tetragonal Lu4N3 (No. 139), on the lattice of Y4N3; optB88-vdW; density of states within about 0.2 eV of the Fermi level: 0.336 states/eV per atom
orthorhombic MgHg2S3 (No. 71); GGA-PBEsol; density of states within about 0.2 eV of the Fermi level: 0.276 states/eV per atom; shear modulus (Hill average): 22.44 GPa; Young's modulus (Hill average): 61.51 GPa; Poisson's ratio (Hill average): 0.370; longitudinal speed of sound in a polycrystal: 3.842 km/s; transverse speed of sound in a polycrystal: 1.744 km/s
D03 Fe3Ga (Fm-3m), +6.75% shear strain between [001] and [110]; GGA-PBEsol; density of states within about 0.2 eV of the Fermi level: 0.844 states/eV per atom; mean Fermi velocity: 2.435 10⁵ m/s; spin polarisation near the Fermi level: -39.23 %; largest spin moment on one atom: 2.403 μB; energy relative to the unstrained cell: 24.91 meV/atom; shear stress: 10.42 GPa; vs measured: unstrained Fe3Ga (Fm-3m): ordered moment = 2.5 μB (for Fe)
HfTaNbC2 (Imm2); GGA-PBEsol; density of states within about 0.2 eV of the Fermi level: 0.303 states/eV per atom; shear modulus (Hill average): 142.1 GPa; Young's modulus (Hill average): 352.1 GPa; Poisson's ratio (Hill average): 0.239; longitudinal speed of sound in a polycrystal: 5.950 km/s; transverse speed of sound in a polycrystal: 3.486 km/s
cubic ScPdCoIn (No. 216); HSE; density of states within about 0.2 eV of the Fermi level: 0.318 states/eV per atom; spin polarisation near the Fermi level: 17.15 %; shear modulus (Hill average): 59.55 GPa; Young's modulus (Hill average): 151.7 GPa; elastic constant C11: 161.8 GPa; elastic constant C12: 86.76 GPa
MgFeF6 (R-3); r2SCAN+rVV10; density of states within about 0.2 eV of the Fermi level: 0.637 states/eV per atom; spin polarisation near the Fermi level: 100 %; largest spin moment on one atom: 3.388 μB
Ti3VC2Si2 (Pm); optB88-vdW (remark: doubtful: the average over energy may be far from the value at the Fermi level itself, and can even change the other way); density of states within about 0.2 eV of the Fermi level: 0.597 states/eV per atom
IrNiCuAl3 (P4mm); GGA-PBEsol; density of states within about 0.2 eV of the Fermi level: 0.238 states/eV per atom; shear modulus (Hill average): 91.76 GPa; Young's modulus (Hill average): 235.1 GPa; elastic constant C11: 266.9 GPa; elastic constant C12: 140.1 GPa; elastic constant C13: 139.5 GPa
monoclinic TiCr5 (No. 12); TASK; density of states within about 0.2 eV of the Fermi level: 0.588 states/eV per atom
rock salt tin arsenide, at 3 GPa; GGA-PBEsol; density of states within about 0.2 eV of the Fermi level: 0.301 states/eV per atom; mean Fermi velocity: 15.49 10⁵ m/s; shear modulus (Hill average): 38.09 GPa; Young's modulus (Hill average): 99.85 GPa; elastic constant C11: 192.6 GPa; elastic constant C12: 35.56 GPa
tetragonal HfCu2Zn (No. 123), on the lattice of HfIr2Zn; GGA-PBEsol; density of states within about 0.2 eV of the Fermi level: 0.866 states/eV per atom; Drude plasma energy (mean over directions): 5.922 eV; Drude plasma energy (in the basal plane): 5.251 eV; Drude plasma energy (along c): 7.075 eV; resistivity times mean free path, ρλ (mean over directions): 7.512 10⁻¹⁶ Ω m²; resistivity times mean free path, ρλ (in the basal plane): 8.995 10⁻¹⁶ Ω m²
tetragonal Ba2Hg (No. 139); HSE; density of states within about 0.2 eV of the Fermi level: 0.920 states/eV per atom; mean Fermi velocity: 4.589 10⁵ m/s
orthorhombic NiGe (Pnma), -3% uniaxial strain along [010]; r2SCAN+rVV10; density of states within about 0.2 eV of the Fermi level: 0.302 states/eV per atom; uniaxial stress, positive in tension: -2.276 GPa
Mn5SbTe2 (I4/mmm); HSE; density of states within about 0.2 eV of the Fermi level: 0.452 states/eV per atom; spin polarisation near the Fermi level: -27.57 %; largest spin moment on one atom: 3.955 μB
trigonal TaV2SiC4 (No. 156); TM; density of states within about 0.2 eV of the Fermi level: 0.595 states/eV per atom
rhombohedral BaCuZnIn (No. 160); MS-B86bl; density of states within about 0.2 eV of the Fermi level: 0.697 states/eV per atom; mean Fermi velocity: 4.166 10⁵ m/s